{"formula": "beta-Si₃N₄", "sg": "P6₃/m, hexagonal", "measured": "Si3N4 (γ, spinel, Fd-3m): band gap 5.05 eV (direct)", "xc": "HSE06@PBE", "computed smallest direct gap [eV]": 6.037}
{"formula": "PbSnSSe", "sg": "R3m, rhombohedral", "xc": "GGA-PBEsol", "computed smallest direct gap [eV]": 0.152}
{"formula": "In₂Ga₂PAs₃", "sg": "R3m, rhombohedral", "case": "selenium at the arsenic position (Se_As) (site 1 of 3), 1 in every 12 substituted", "xc": "GGA-PBE", "lattice constant a [Å]": 4.200, "lattice constant c [Å]": 41.11, "mean distance from the doped site to its 4 nearest neighbours [Å]": 2.702, "change in volume per atom [%]": 1.078}
{"formula": "indium gallium aluminum arsenide InGaAlAs₃", "sg": "P3m1, trigonal", "case": "neutral aluminum-site vacancy (V_Al), supercell size: 24 atoms, reference: pure elements", "xc": "r2SCAN meta-GGA", "remark": "doubtful", "formation energy [eV]": 4.1}
{"formula": "cubic ScN", "case": "vanadium at the scandium position, 1 in every 16 substituted", "xc": "PET-OMat-S (machine-learned potential)", "substitution energy [eV]": 2.1}
{"formula": "ScInN2", "sg": "R-3m", "case": "(11-20) surface, 4.9 Å film", "xc": "GGA-PBE", "mean distance to the nearest neighbour [Å]": 2.207, "distance between the film's outermost nuclei [Å]": 3.351, "shortest distance between two atoms [Å]": 2.102}
{"formula": "zirconium titanium nitride ZrTiN", "sg": "Cmmm, orthorhombic", "case": "neutral nitrogen-site vacancy (V_N) (next to 4 Ti and 2 Zr), 24 atoms per supercell", "xc": "GGA-PBEsol", "density of states within about 0.4 eV of the Fermi level [states/eV per atom]": 0.659}
{"formula": "GaAlPSb (112̄0) surface", "sg": "P3m1, trigonal", "case": "8.2 Å thick layer", "xc": "GGA-PBEsol", "mean distance to the nearest neighbour [Å]": 2.416, "distance between the film's outermost nuclei [Å]": 7.279, "shortest distance between two atoms [Å]": 2.319}
{"formula": "molybdenite (MoS₂)", "sg": "P6₃/mmc, hexagonal", "case": "neutral molybdenum-site vacancy (V_Mo), 24 atoms per supercell", "xc": "rev-vdW-DF2", "remark": "doubtful: the moment doesn't fit the electron count, so bands are partly filled on this k-mesh", "net spin moment of the cell [μB]": 1.871, "largest spin moment on one atom [μB]": 0.237}
{"formula": "aluminum gallium oxide AlGaO₃", "sg": "R3c, rhombohedral", "case": "neutral aluminum-site vacancy (V_Al), supercell size: 40 atoms, reference: pure elements", "xc": "MACE-MPA-0 (machine-learned potential)", "formation energy [eV]": 12.0}
{"formula": "L12 Cu₃Ag", "sg": "Pm3̄m, cubic", "xc": "GGA-PBEsol", "density of states within about 0.4 eV of the Fermi level [states/eV per atom]": 0.309}
{"formula": "TiSi3C4", "sg": "P3m1", "case": "(11-20) surface, 4.7 Å film", "xc": "GGA-PBEsol", "work function [eV]": 4.7}
{"formula": "Al₂Ga₂SbAs₃", "sg": "Cmm2, orthorhombic", "xc": "MACE-MPA-0+D3(BJ) (machine-learned potential)", "shear modulus (Hill average) [GPa]": 30.89, "Young's modulus (Hill average) [GPa]": 80.89, "highest zone-centre vibration of the computed cell [cm⁻¹]": 336.9, "energy of mixing from Al4SbAs3 and Ga4SbAs3 in the P-43m structure [meV/atom]": -3.152, "Poisson's ratio (Hill average)": 0.310, "Vickers hardness (empirical estimate) [GPa]": 4.664}
{"formula": "Cu2Sb-type MnAlGe", "case": "silicon at the germanium position (Si_Ge), 25% Si-doped", "xc": "GGA-PBEsol", "density of states within about 0.4 eV of the Fermi level [states/eV per atom]": 0.553, "spin polarisation near the Fermi level [%]": -40.88, "net spin moment of the cell [μB]": 6.583, "largest spin moment on one atom [μB]": 1.627}
{"formula": "Sb4S3Se3", "sg": "P2/m", "case": "sheet, 3 layers", "xc": "PBE+D3", "electron affinity [eV]": 5.0}
{"formula": "Ga2SbBi", "sg": "R3m", "case": "(11-20) surface, 11.2 Å film", "xc": "GGA-PBE", "remark": "doubtful: the gap is so narrow that the bands may be crossed or inverted", "computed smallest direct gap [eV]": 0.098}
{"formula": "Cu2InAlO4", "sg": "P-3m1", "case": "(10-10) surface, 13.3 Å film", "xc": "HSEsol", "electron affinity [eV]": 4.0}
{"formula": "B2 AgY (110) surface", "case": "7.6 Å thick layer", "xc": "r2SCAN meta-GGA", "surface energy [J/m2]": 1.1}
{"formula": "LaSb₂FeO₆", "sg": "R3, rhombohedral", "xc": "GGA-PBEsol", "lattice constant a [Å]": 5.955, "lattice constant c [Å]": 14.25}
{"formula": "Ge₃SiO₈", "sg": "C2, monoclinic", "case": "neutral oxygen-site vacancy (V_O) (site 4 of 4), 24 atoms per supercell", "xc": "GGA-PBE", "mean outward shift of the defect site's first shell of neighbours [Å]": -0.284, "largest shift of a host atom [Å]": 0.371}
{"formula": "tungsten sulfide WS₂", "sg": "P6₃/mmc, hexagonal", "case": "2D sheet, 2L", "measured": "WS2 (R3m): ionisation energy 5.74 eV (film, 1 layer)", "xc": "r2SCAN meta-GGA", "ionization energy [eV]": 5.4}
{"formula": "CaSiTe₃", "sg": "R3m, rhombohedral", "xc": "rev-vdW-DF2", "computed band gap [eV]": 0.0}
{"formula": "Nb₂S₂TeSe", "case": "2D sheet", "xc": "DFT-LDA", "work function [eV]": 5.7}
{"formula": "strontium silver silicide SrAg₂Si₂", "sg": "I4/mmm, tetragonal", "case": "(100)-oriented surface, 4.4 Å thick layer", "xc": "GGA-PBE", "mean distance to the nearest neighbour [Å]": 2.587, "distance between the film's outermost nuclei [Å]": 2.241, "shortest distance between two atoms [Å]": 2.326}